Simulation summary

When hexagonal LuNi₅ intermetallic (space group P6/mmm, #191) is calculated with r²SCAN, the G-modulus is 84 GPa and the tensile modulus is 217 GPa.
When monoclinic YScO₄ (space group Cm, #8) is calculated with HSE06, the κ_L along a at 300 K (HSE06, BTE) is 12.78 W/m-K, the bb component of the lattice thermal conductivity tensor at 300 K (BTE with HSE06 force constants) is 11.45 W/m-K, the BTE-predicted c-direction phonon thermal conductivity κ_ph at 300 K in HSE06 is 10.26 W/m-K, the MFP below which phonons contribute 50% of κ_lat at 300 K (HSE06, BTE) is 32.8 nm, the average isotopically pure lattice thermal conductivity at 300 K (BTE, HSE06) is 11.48 W/m-K and the fractional four-phonon scattering rate Γ_4/Γ_tot of heat-carrying phonons at 300 K from the HSE06 Boltzmann transport equation (BTE) is 3.8 %.
We ran HSE06 on hexagonal InDyO₃ and found that its ρ is 7.75 g/cc and its energy above the convex hull of competing phases is -1 meV/atom.
When SrCu3Sn4O12 (space group Im-3) (start: r²SCAN) is calculated with spin-polarised G₀W₀@r2SCAN (with r2SCAN+U's spin-orbit coupling added), the spin–orbit-corrected G₀W₀(r²SCAN) bandgap is 2.95 eV, the conduction band edge spin splitting (r2SCAN+G0W0 with SOC) is 0.08 eV and the spin-orbit-corrected offset of the lowest empty d level above E_C in single-shot GW starting from r2SCAN is 0.76 eV.
We ran r2SCAN+rVV10 on α-AlCaF₅ (space group C2/c, #15) and found that its magnetic moment per atom is 0.00 μ_B/atom.
When tetragonal HfTiN (hafnium titanium nitride) (space group I4₁md, #109) is calculated with r²SCAN, the G-modulus is 103.6 GPa and the tensile modulus is 262 GPa.
As measured, Zn2SiO4 (willemite, R-3) has a band gap of 5.4 eV. We ran DD-r2SCANH with spin-orbit coupling on Zn₂SiO₄-III (space group Pnma, #62) and found that its theoretical band-gap energy is 6.62 eV.
When trigonal La₂GeH₂ (space group P3̄m1, #164) is calculated with HSE06, the average volume per atom is 22.3 A^3/atom.
When the (114) facet of tetragonal ZrNb₂Pd₉ intermetallic (space group I4/mmm, #139) is calculated with r²SCAN, the surface energy is 2.03 J/m².
When W3Al (space group Pm-3n) is calculated with G₀W₀@r2SCAN, the G0W0 electron lifetime at 2 eV is 12.3 fs, the electron λ_inel (2 eV, G₀W₀) is 5.8 nm, the electron λ_inel (5 eV, G₀W₀) is 1.1 nm, the τ_h at 2 eV (G₀W₀) is 13.0 fs and the hot-hole inelastic mean free path λ_h at 2 eV from one-shot GW is 4.0 nm.
When hexagonal LaCo₂Ga₉ intermetallic (space group P6/mmm, #191) is calculated with GGA-PBEsol, the compression modulus is 97 GPa.
When monoclinic Sb₂As₃Se₉ (space group P2₁/c, #14) is calculated with r2SCAN+rVV10, harmonic, the min ω_opt(Γ) (r2SCAN, < 0 if imaginary) is 16 cm-1, the highest zone-centre mode frequency from r²SCAN, neglecting LO–TO splitting is 323 cm-1, the lowest phonon frequency at cell-doubling wave vectors from r2SCAN (negative values denote imaginary modes) is 10 cm-1, the largest imaginary phonon frequency (r2SCAN, given as negative, 0 if none) is 0 cm-1, the upper limit of the r2SCAN phonon spectrum is 325 cm-1 and the avg. phonon freq. (DFT, r2SCAN) is 136 cm-1.
When rhombohedral Ga₄CdAs₄S (space group R3m, #160) (temperature: 300, grain: 20) is calculated with Boltzmann equation in PBEsol, the average lattice thermal conductivity at 300 K from the Boltzmann transport equation (PBEsol) is 14.77 W/m-K, the smallest principal value of the PBEsol BTE lattice thermal conductivity tensor at 300 K is 9.95 W/m-K, the ratio of highest to lowest directional lattice thermal conductivity at 300 K from the Boltzmann transport equation with PBEsol is 1.73, the average phonon linewidth-to-frequency ratio at 300 K from the Boltzmann transport equation with PBEsol is 0.83 %, the coherence fraction κ_C/κ_L at 300 K (PBEsol, BTE) is 0.75 % and the mean phonon thermal conductivity κ_ph at 300 K and 20 nm grain size from the Boltzmann transport equation with PBEsol force constants is 3.41 W/m-K.
We ran r²SCAN on monoclinic BaBS₃ (space group P2₁/c, #14) and found that its optical dielectric constant calculated with r2SCAN is 4.16.
When a (110)-oriented monoclinic Tl₈S₃Cl₂ surface (space group C2/m, #12) is calculated with r2SCAN+rVV10, the surface energy is 0.26 J/m².
We ran r²SCAN on tetragonal Hf₂Hg intermetallic (space group I4/mmm, #139) and found that its intermediate-to-maximum principal plasma frequency ratio is 1, its solar absorption efficiency of a flat surface is 49 %, its luminous transmittance in daylight (10 nm film) is 22 %, its plasmonic quality factor −ε_1/ε_2 at 350 nm is 0.15, its R at 350 nm is 52 % and its reflectance difference between polarizations at 350 nm is 5 points.
We ran HSE06+D3 on GeSiO3 (space group R-3) and found that its theoretical lowest direct bandgap is 4.77 eV, its ρ is 4.13 g/cc and its energy above the convex hull of competing phases is 129 meV/atom.
When Y5Se4S (space group I4/mmm) is calculated with r2SCAN+rVV10, the E_form is -2.08 eV per atom.
We ran r²SCAN on tetragonal CuMg₂InSe₄ (copper magnesium indium selenide) (space group I4̄, #82) and found that its compression modulus is 55 GPa.
We ran r2SCAN, at 300 K with vibrations on Ni6Al2B (space group Fm-3m) and found that its r2SCAN volume at 300 K including vibrational effects is 10.75 A^3/atom.
When monoclinic BiLiSi₂O₆ (space group C2/c, #15) is calculated with r²SCAN, the theoretical Kane energy at the minimum direct band gap is 1.33 eV.
We ran r²SCAN on tetragonal CaRhBi₂ intermetallic (space group P4/nmm, #129) and found that its width of the energy window where the principal components of Re ε differ in sign is 0.52 eV, its C* is 16, its CIELAB lightness is 83, its CIELAB a* is -3, its color coordinate b* is 16 and its plasma energy (minimum over polarisation directions) is 1.63 eV.
We ran r²SCAN on tetragonal ZnBeO₂ (zinc beryllium oxide) (space group I4̄2d, #122) and found that its G-modulus is 88 GPa and its tensile modulus is 227 GPa.
We ran r2SCAN+rVV10 on the (031) facet of triclinic Cu₁₃Si₂ (copper silicide) (space group P1̄, #2) and found that its E_vac − E_F is 4.96 eV.
When rhombohedral Er₂Rh₃Si (erbium rhodium silicide) (space group R3̄m, #166) is calculated with r²SCAN, the compression modulus is 161 GPa.
We ran r2SCANh on cubic double perovskite TaAlSr₂O₆ and found that its theoretical band-gap energy is 5.07 eV.
When tetragonal Nb₇Mo₅ intermetallic (space group P4/mmm, #123) is calculated with r²SCAN, the mean imaginary relative permittivity ε″ due to interband transitions in the 800–2500 nm range is 33.8, the average 700–1350 nm optical absorption per particle volume for a small spherical nanoparticle in water is 4.1 μm² per μm³ and the average 400–700 nm optical absorption per particle volume for a small spherical nanoparticle in water is 10.8 μm² per μm³.
We ran HSE06 on tetragonal SnCd₂SiP₄ (space group I4̄, #82) and found that its theoretical lowest direct bandgap is 2.03 eV.
Experiment gives TaN (P-6m2) a volume of 10.78 Å³/atom (diffraction). We ran r2SCAN, at 300 K with vibrations on θ-TaN (space group P-6m2) and found that its r2SCAN volume at 300 K including vibrational effects is 10.84 A^3/atom.
We ran TASK on trigonal CaMg₂As₂ (calcium magnesium arsenide) (space group P3̄m1, #164) and found that its theoretical min. direct gap minus E_g (TASK mGGA) is 1.06 eV.
When cubic Zr₄NiRu₃ intermetallic (space group Im3̄m, #229) (gap: HSE06, wavelength: 365, period: 100, width: 30, height: 150) is calculated with r2SCAN, with independent particles, the 365 nm refractive index (RI) of the film is 3.62 and the film k at 365 nm is 2.97.
We ran r2SCAN+rVV10 on a (102)-oriented orthorhombic SnMgAsP surface (space group I2₁2₁2₁, #24) and found that its surface energy is 0.85 J/m².